DFT results

YCo4Ga (F-43m), -2% uniaxial strain along [001]; HSE06; density of states within about 0.2 eV of the Fermi level 0.337 states/eV per atom; spin polarisation near the Fermi level 16.70 %; largest spin moment on one atom 2.053 μB; energy relative to the unstrained cell 0.905 meV/atom; uniaxial stress, positive in tension -0.670 GPa; vs expt.: unstrained YCo4Ga (alloy, P6/mmm): ordered moment = 1.6 μB (for Co, 2 K, powder neutron diffraction)
trigonal SnPtS2Se2 (#164), (0001) in-plane biaxial strain of +2%; r²SCAN+D3(BJ); lattice constant a 3.760 Å; lattice constant c 11.10 Å; density 6.546 g/cm³; mean distance to the nearest neighbour 2.560 Å; shortest distance from Pt to its first shell of neighbours 2.520 Å; longest distance from Pt to its first shell of neighbours 2.520 Å
tetragonal Zr2TaNbGe2 (#115); r2SCAN; resistivity times mean free path, ρλ (along c) 30.72 10⁻¹⁶ Ω m²
YAuO2 (P63/mmc); HSE06; theoretical band gap 3.6 eV
trigonal In3Al3P5As (#156); r2SCAN; volume 23 Å³/atom
Ge5Si3 (Cm), -2% biaxial strain in the (010) plane; B3LYP+SOC; theoretical smallest direct gap 1.353 eV; energy relative to the unstrained cell 10.29 meV/atom; mean in-plane stress, positive in tension -3.769 GPa
trigonal Sn2Sc2Se5 (#164); SOGGA (remark: doubtful: it includes the strain energy of another functional's geometry); formation energy -1.0 eV/atom
rhombohedral Sc6TeO12 (#148); SevenNet-0 (machine-learned potential); formation energy -3.1 eV/atom
orthorhombic perovskite lanthanum yttrium oxide, at 9 gigapascals; HSE06; theoretical band gap 6.4 eV
hexagonal indium(III) nitride (#194); r2SCAN; volume 13 Å³/atom; vs expt.: InN (P63mc): volume = 15.39 Å³/atom (diffraction)
L10 AuCu, -2.4% axial strain along [001] at fixed cross-section; PBEsol (remark: doubtful); mean Fermi velocity 9.437 10⁵ m/s
monoclinic Ni4Ag (#12); LDA; theoretical band gap 0.0 eV
gallium antimonide, at 4 gigapascals; PBEsol; lattice constant a 5.979 Å; density 5.950 g/cm³; mean distance to the nearest neighbour 2.589 Å; shortest distance from Sb to its first shell of neighbours 2.589 Å; longest distance from Sb to its first shell of neighbours 2.589 Å; change in volume -6.378 %; vs expt.: GaSb (zincblende, F-43m) at ambient pressure: a = 6.095 Å, density = 5.6 g/cm³ (300 K)
trigonal Sn2SSeTe2 (#156); r²SCAN+rVV10; density of states within about 0.2 eV of the Fermi level 0.206 states/eV per atom; shear modulus (Hill average) 14.27 GPa; Young's modulus (Hill average) 36.92 GPa; elastic constant C11 79.42 GPa; elastic constant C12 32.24 GPa; elastic constant C13 15.77 GPa
monoclinic NbRu2RhAl2 (#10); MACE-MPA-0 (machine-learned potential); volume 15 Å³/atom
Ac3O4Br (P4/mmm); HISS; theoretical smallest direct gap 4.329 eV
orthorhombic TiAg (#51), +2.4% biaxial (010) strain at constant perpendicular cell length; r2SCAN; mean distance to the nearest neighbour 2.905 Å; shortest distance from Ag to its first shell of neighbours 2.905 Å; longest distance from Ag to its first shell of neighbours 2.976 Å
tetragonal CaSnSe2 (#123); RPA@r²SCAN; energy of mixing from SnSe and CaSe in the Fm-3m structure 4.246 meV/atom
Td-tungsten diselenide; r²SCAN+D3(BJ)-ATM; volume 21 Å³/atom; vs expt.: WSe2 (P63/mmc): volume = 20.26 Å³/atom (diffraction)
rhombohedral AsCrF6 (#148); r2SCAN; volume 13 Å³/atom
KRbRuS2Cl4 (I-4m2); PBEsol; volume 24 Å³/atom
Sr3Ca2Bi2O2 (P-4m2); PBEsol (remark: without LO-TO splitting); highest zone-center phonon frequency 395 cm-1
monoclinic Zn2Ge2P3Bi (#5); PBEsol; formation energy -0.1 eV/atom
tetragonal CaZn2GeSi (#119); r²SCAN+SOC; formation energy -0.2 eV/atom